Calculated properties

Mo3S6Te2W (space group No. 156) / HSE / calculated band gap: 0.79 eV
TiCd2 (space group P6/mmm) / optB88-vdW / calculated band gap: 0.00 eV
CaCdSi (space group No. 129), on the lattice of CaMgSi / r²SCAN / mean distance to the nearest neighbour: 2.897 Å / mean distance from the Cd site to its 12 nearest neighbours: 3.064 Å
Rh3Ni (space group P-6m2) / r²SCAN (remark: not the ground state; doubtful) / resistivity from phonons at 300 K (in the basal plane): 14.66 μΩ cm / resistivity from phonons at 300 K (along c): 12.10 μΩ cm / electron-phonon coupling constant λ: 0.464 / electrons' mean free path at 300 K: 3.876 nm
CaPdSn (space group No. 129) / r²SCAN / lowest optical phonon at the zone centre (negative if imaginary): 42.86 cm⁻¹
Be2CdS2Se (space group No. 44), -0.8% uniaxial strain along [100] / GGA-PBEsol / lowest optical phonon at the zone centre (negative if imaginary): 81.67 cm⁻¹ / mean electronic relative permittivity: 6.261 / long-wavelength refractive index (mean over directions): 2.502
CuIn3P2Se2 (space group No. 115) / PET-OMAD-S (machine-learned potential) / bulk modulus: 62 GPa
MgGeN2 (magnesium germanium nitride) (space group No. 8) / HSE / calculated smallest direct gap: 2.808 eV; vs measured: MgGeN2 (Pna21): band gap = 4.28 eV (film, optical transmittance)
Zr3MoRu2Si3 (space group Amm2) / r²SCAN / lattice constant a: 3.500 Å / lattice constant b: 11.88 Å / lattice constant c: 6.965 Å / density: 7.524 g/cm³ / mean distance to the nearest neighbour: 2.580 Å
Ga5NP4 (space group No. 82) / r²SCAN / density: 4.463 g/cm³ / mean distance to the nearest neighbour: 2.166 Å / lattice constant a: 8.298 Å / lattice constant c: 5.257 Å / mean distance from the Ga site to its first shell of neighbours: 2.166 Å
Hg3Mg2Se3Te2 (space group No. 160), -1.5% biaxial strain in the (0001) plane / r²SCAN / lowest optical phonon at the zone centre (negative if imaginary): 15.01 cm⁻¹
In3Mg (space group No. 221) / PBEsol+SOC / volume: 23.9 Å³/atom
Ba2Ga3In2Si3 (space group No. 5) / PET-OMat-S (machine-learned potential) / bulk modulus: 45 GPa
N3SO2F (sulfuryl azide fluoride) (space group No. 9), at 0.5 GPa / rVV10 (remark: without LO-TO splitting) / top optical phonon: 2167 cm-1
stannite Ag2CdSe4Sn, +4.5% biaxial strain in the (110) plane / PET-OMat-S (machine-learned potential) / volume: 30.4 Å³/atom
AsO8SbV2 (space group No. 3) / LAK (remark: doubtful: it includes the strain energy of another functional's geometry) / energy of formation: -2.09 eV/atom